Formula; Symmetry; Method; Static dielectric constant; experimental value
Sr7H12Cl2; P-6; r2SCAN; 9.1; -
Cu2CoB2O6; P21/c; r²SCAN+U and HSE06; 7.1; -
Na2U2SiO8F2; I41/amd; r2SCAN; 9.6; -
Ba2Zn2Sb2O; P63/mmc; r²SCAN and r²SCAN+rVV10; 18.0; -
Cu3Nb2O8; P-1; r²SCAN and HSE06; 10.9; static permittivity 15.1 (polycrystal, 95% dense, Hakki-Coleman microwave resonator)
Ca4Ti4GeSi3O20; P1; r2SCAN; 63.9; -
KMnP4O12; C2/m; r²SCAN+U and HSE06; 5.5; -
Y2MgPdO6; P21/c; r2SCAN; 15.9; -
MnZrO4; P2/c; r²SCAN+U and HSE06; 22.0; -
cubic Ce2O3; -; r²SCAN+U and HSE06; 16.8; Ce2O3 (phase not stated): static permittivity 12 (film, evaporated, high dielectric loss)
AgMn3(H2AsO4)(AsO4)2; C2/c; r²SCAN+U and HSE06; 16.1; -
vacancy-ordered double perovskite Cs2TeCl6; -; r²SCAN and r²SCAN+rVV10; 6.4; -